Heusler HfPd2Sn in Fm-3m was studied in SevenNet-l3i5 (machine-learned potential), where its softest optical mode frequency at q = 0 (negative if unstable) equals 57.29 cm^-1.

VH4O2Cl2 in C2/m, no. 12 was studied in DFT-PBEsol (remark: not the ground state), where its unit cell dimension a equals 7.313 Å, its lattice parameter b equals 8.610 Å, its cell parameter along the c axis equals 3.600 Å, its D_calc equals 2.361 g/cc, its nearest-neighbor distance averaged over all atoms equals 1.369 Å and its angle β between the conventional lattice vectors a and c equals 101.6 deg.

Within DD-RSH-CAM, ZrMo2O8 in Pmn2_1, no. 31 (uniaxial strain ∥ [001]: +2%, transverse dimensions constant) is found to have a theoretical min. direct gap of 6.625 eV.

Au3In in Pmmn, no. 59 was studied in DFT (LDA), where its near-Fermi-level density of states (DOS, window half-width ≈ 0.2 eV) equals 0.314 states/eV per atom.

BeCdZn2Se4 in R3m, no. 160 was studied in DFT (r2SCAN), where its softest optical mode frequency at q = 0 (negative if unstable) equals 33.54 cm^-1, its ⟨ε∞⟩ equals 6.257 and its mean long-wavelength refractive index equals 2.502.

Within PBEsol+SOC, Sn4Ge3Si3 in R3m is found to have a near-Fermi-level density of states (DOS, window half-width ≈ 0.4 eV) of 0.158 states/eV per atom.

L12 TaIr3 in Pm-3m, no. 221 (under 8 GPa pressure) was studied in DFT-PBEsol, where its atomic volume equals 14.4 Å3/atom. As measured, TaIr3 (Pm-3m) at ambient pressure has a volume of 14.67 Å³/atom (diffraction).

K2Cu2SeTe in P-6m2, no. 187 was studied in PET-MAD-S 1.6 (machine-learned potential), where its elastic modulus C44 equals 16.38 GPa, its νH equals 0.238, its longitudinal acoustic velocity (polycrystalline average) equals 3.880 km/s, its transverse acoustic velocity vT in polycrystalline form equals 2.275 km/s and its Debye temperature ΘD from the average sound velocity equals 251.9 K.

SrV2O6 in C2/m, no. 12 ((010) in-plane biaxial strain of +2.4%) was studied in r²SCAN+D3(BJ) (remark: without LO-TO splitting), where its top zone-centre optical mode equals 938 cm^-1.

Within rVV10, TeAt in P-1, no. 2 (remark: doubtful: this method may have relaxed the cell to another structure than the given one; without LO-TO splitting) is found to have a top zone-centre optical mode of 138 cm^-1.

Within DFT (LDA), Rb2Zn2OSe2 in C2/m, no. 12 (+2% axial strain in the [100] direction) is found to have a ΔE vs. the undeformed cell of 2.447 meV/atom and a uniaxial tensile stress (negative in compression) of 1.730 GPa.

Within DFT (r2SCAN), Ti2VAlC2 in P3m1 (on the lattice of Ti2NbAlC2) is found to have a near-Fermi-level density of states (DOS, window half-width ≈ 0.4 eV) of 0.378 states/eV per atom.